We ran HSE06 on Al4P3Sb [Amm2] and found that its calculated E_gap is 1.00 eV.

When ordered MoS0.25Se1.25Te0.5 [#6] is calculated with rVV10, the hole effective mass (harmonic mean over directions) is 1.220 m0.

We ran r²SCAN on Cs2TaOBrCl4 [#107] (remark: without LO-TO splitting) and found that its highest Γ-point phonon frequency is 930 cm⁻¹.

In experiments on unstrained SrO (Fm-3m), the highest zone-centre phonon is 224 cm⁻¹. When rock-salt strontium oxide [#225] (ε_biax = -1.6% in the (001) plane) is calculated with PBEsol (remark: without LO-TO splitting), the highest Γ-point phonon frequency is 242 cm⁻¹.

When VPd7 [I4/mmm] (+1% uniaxial strain along [110]) is calculated with r2SCAN+rVV10, the density of states N(E) averaged over approximately EF ± 0.2 eV is 0.895 states/eV per atom.

We ran HSE06 on NiMoO3 [#148] (ε_biax = -2% in the (0001) plane) and found that its strain-induced change in total energy is 8.920 meV/atom and its average in-plane stress (tensile positive) is -7.369 GPa.

We ran WC on AgCu5 [#189] (keeping the AgZn5 lattice) and found that its density of states N(E) averaged over approximately EF ± 0.2 eV is 0.332 states/eV per atom.

We ran TASK on ordered Sc0.25Ga0.25Al0.5N [#156] (at 3 gigapascals) and found that its calculated direct band gap is 4.147 eV.